BaCoTeO6 (P312) | r²SCAN+U+rVV10 | magnetic moment: 0.00 μB per atom
wurtzite-derived MgGeN<sub>2</sub> | G0W0 with spin-orbit coupling | calculated band gap: 4.63 eV; vs observed: MgGeN2 (Pna21): band gap 4.28 eV (film, optical transmittance)